According to r²SCAN, a substitutional Ga impurity at the Sn site (site 3 of 3) in orthorhombic La₂MgPt₃Sn₄ (space group No. 21) (1 in 12) has a lattice constant a of 6.369 Å, a length of lattice vector b of 6.367 Å, a c-axis length of 11.33 Å, an average of the 5 shortest interatomic distances from the doping site of 2.589 Å and a volumetric strain based on volume per atom of -1.037 %. According to r²SCAN, a substitutional Zr impurity at the Sr site (14-fold site) in hexagonal As₃Sr₅ (space group No. 193) (1 in 30) has a lattice constant a of 8.949 Å, a c-axis length of 7.295 Å, an average of the 14 shortest interatomic distances from the doping site of 3.432 Å and a volumetric strain based on volume per atom of -1.373 %. At the r²SCAN level, tetragonal AgAl₄Cu₃La₂ (space group No. 115) shows a lattice constant a of 4.305 Å and a c-axis length of 10.43 Å. According to r²SCAN, a substitutional Fe impurity at the Mo site in trigonal MoN (molybdenum mononitride) (space group No. 156) (1 in 18) has a lattice constant a of 2.859 Å, a c-axis length of 2.833 Å, an average of the 6 shortest interatomic distances from the doping site of 2.206 Å and a volumetric strain based on volume per atom of -0.493 %. At the r²SCAN level, triclinic CrRu₅ (space group No. 1) shows a lattice constant a of 2.691 Å, a length of lattice vector b of 5.009 Å, a c-axis length of 6.289 Å, a crystallographic density Dx of 11.66 g/cm3, a nearest-neighbor distance averaged over all atoms of 2.594 Å and an average nearest-neighbor distance around Cr (CN = 12) of 2.639 Å. At the r2SCAN+D3(BJ) level, a substitutional Br impurity at the S site (site 3 of 5) in trigonal S₅Se₅Sn₃Zr₂ (space group No. 156) (1 in 15) shows a lattice constant a of 3.744 Å, a c-axis length of 30.41 Å, an average of the 3 shortest interatomic distances from the doping site of 2.874 Å and a volumetric strain based on volume per atom of 0.603 %. According to GGA-PBEsol, a substitutional S impurity at the O site (6-fold site) in monoclinic Li₃SbO₄ (lithium orthoantimonate) (space group No. 13) (4.17% S) has a lattice constant a of 5.208 Å, a length of lattice vector b of 6.158 Å, a c-axis length of 5.183 Å, an average of the 6 shortest interatomic distances from the doping site of 2.329 Å and a volumetric strain based on volume per atom of 4.011 %. Experimentally, YInO3 (P63cm) has a = 6.26, c = 12.249 Å (diffraction). At the r²SCAN level, hexagonal YInO₃ (yttrium indium oxide) (space group No. 185) shows a lattice constant a of 6.294 Å and a c-axis length of 12.29 Å.